DFT results

* Zn3SnTe4 (P4/mmm): LAK (remark: doubtful) density of states N(E) averaged over approximately E_F ± 0.2 eV 0.258 states/eV per atom
* Ga3Al5Te4Se4, 2D form, strained -1.6% along both in-plane axes: PET-OMat-S (machine-learned potential) ΔE vs. the undeformed cell 4.318 meV per atom, average in-plane stress σ_2D (+ tensile, − compressive) -1.304 N/m
* AlBr3 (aluminum tribromide), 2D form, lattice fixed to that of IrBr3: GGA-PBEsol CBM depth below vacuum 2.97 eV
* V3TiO6 (R3m): GGA-PBE heat of formation -2.14 eV per atom
* ordered Ge0.5Sn0.5Se2, 2D form, lattice fixed to that of HfSnSe4: GGA-PBEsol IP 5.83 eV
* GaInSc2O6 (R3), +1.5% biaxial strain parallel to (0001), zero out-of-plane strain: MACE-MPA-0 (machine-learned potential) ΔE vs. the undeformed cell 6.737 meV per atom, mean biaxial stress (tension positive) 5.894 GPa
* Pb3SnRu2O9 (P4/mmm), +1.5% biaxial strain in the (110) plane, other dimensions held: GGA-PBE (remark: doubtful: the average over energy may be far from the value at the Fermi level itself, and can even change the other way) density of states N(E) averaged over approximately E_F ± 0.4 eV 0.349 states/eV per atom, near-E_F spin polarization -19.25 %
* Zr2Ti2CoPt (C2/m), +1% biaxial strain in the (100) plane: GGA-PBEsol distance from Co to its farthest first-shell neighbor 2.663 Å, out-of-plane strain ε_⊥ for the (100) orientation -1.024 %
* Na3AsS4 (sodium thioarsenate) (I-43m), lattice fixed to that of Na3SbS4: HSE06@PBE calculated E_g 2.80 eV
* Zn4SSeTe2 (Cm): GGA-PBE cell volume per atom 25.9 Å³ per atom
* ReTaS4 (P-6m2), under an applied pressure of 1 GPa: optB86b-vdW density of states N(E) averaged over approximately E_F ± 0.2 eV 0.741 states/eV per atom
* SnO2 (stannic oxide) (I41/amd), lattice fixed to that of TiO2: GGA-PBEsol average nearest-neighbor distance ⟨d_NN⟩ 1.922 Å, mean bond length between the Sn site and its 6 nearest neighbours 1.956 Å
* CuAu-ordered In0.5Ga0.5P, -1% (001) biaxial strain: GGA-PBE (remark: without LO-TO splitting) top zone-centre optical mode 332 cm-1 [expt.: unstrained In0.5Ga0.5P (alloy, F-43m): highest zone-centre phonon 372 cm⁻¹ (infrared transmission)]
* SnC (tin carbide) (P63mc), under an applied pressure of 4 GPa: GGA-PBEsol a-axis lattice constant 3.523 Å, lattice parameter c 11.52 Å, D_calc 7.009 g/cc, average nearest-neighbor distance ⟨d_NN⟩ 2.158 Å, shortest C–neighbor distance in the first coordination shell 2.157 Å, distance from C to its farthest first-shell neighbor 2.164 Å
* WPbS2Se2 (P3m1): PW91 (remark: doubtful: it includes the strain energy of another functional's geometry) heat of formation -0.07 eV per atom
* NiSi2 (nickel disilicide) (Fm-3m), -3% [001] uniaxial strain: PET-OMAD-S (machine-learned potential) (remark: without LO-TO splitting) top zone-centre optical mode 355 cm-1
* Hf3ZrN2 (Amm2), +0.75% biaxial strain in the (100) plane: GGA-PBE density of states N(E) averaged over approximately E_F ± 0.2 eV 0.439 states/eV per atom, ΔE vs. the undeformed cell 2.128 meV per atom, mean biaxial stress (tension positive) 2.937 GPa
* NiCo4Si10 (R-3m), +2.4% (10-10) biaxial strain: PET-OMAD-S (machine-learned potential) cell volume per atom 12.9 Å³ per atom
* SnTi5N6 (C2/m), +3% (001) biaxial strain: GGA-PBE density of states N(E) averaged over approximately E_F ± 0.4 eV 0.526 states/eV per atom, ΔE vs. the undeformed cell 25.62 meV per atom, mean biaxial stress (tension positive) 12.52 GPa
* ordered W0.75Mo0.25O3 (P4), -1% [001] uniaxial strain: GGA-PBE a-axis lattice constant 5.318 Å, lattice parameter c 7.969 Å, D_calc 6.186 g/cc, average nearest-neighbor distance ⟨d_NN⟩ 1.833 Å, shortest Mo–neighbor distance in the first coordination shell 1.734 Å, distance from Mo to its farthest first-shell neighbor 1.907 Å
* NiPt (R-3m): DFT-LDA cell volume per atom 12.7 Å³ per atom
* grattarolaite (Fe3PO7) (R3m), +2.4% biaxial strain parallel to (0001), zero out-of-plane strain: LDA+U (remark: not the ground state) net magnetization 1.36 μB/atom
* SnSi3C4 (Amm2), +1.6% uniaxial strain along [100]: r²SCAN direction-averaged hole mass m_h (harmonic mean) 0.448 m_0, ΔE vs. the undeformed cell 3.492 meV per atom, tension-positive uniaxial stress 6.013 GPa
* MoZrN2 (R-3m), -1.5% (10-10) biaxial strain: PET-OMat-S (machine-learned potential) cell volume per atom 10.9 Å³ per atom
* AlIn5P6 (Cm), +1.5% [001] uniaxial strain: r²SCAN cell volume per atom 24.9 Å³ per atom
* FeMgPbH6 (F-43m): GGA-PBEsol conduction-band effective mass 0.77 m_0
* ordered Si0.5Ge0.5 (P-3m1), +1.2% (0001) biaxial strain: PET-OMat-S (machine-learned potential) min. optical phonon freq. at Γ (imag. as negative) 57.46 cm-1
* SnMg2GeO6 (Cm), -0.8% (100) biaxial strain: GGA-PBEsol cell volume per atom 11.7 Å³ per atom
* GaCe2Sb4As (I4mm): PET-OMat-S (machine-learned potential) incompressibility 61 GPa
* HfMoN2 (P-3m1): DFT-LDA cell volume per atom 10.5 Å³ per atom
* ordered GeS0.5Se0.5 (Pmn21), -0.8% (010) biaxial strain: rev-vdW-DF2 a-axis lattice constant 3.759 Å, unit-cell parameter b 10.85 Å, lattice parameter c 4.318 Å, D_calc 4.835 g/cc, average nearest-neighbor distance ⟨d_NN⟩ 2.510 Å, shortest S–neighbor distance in the first coordination shell 2.445 Å
* Ni2CoMn (Pmmm): MEAM (force field) modulus of rigidity (Hill average) 72.23 GPa, Young's modulus (Voigt–Reuss–Hill average) 191.4 GPa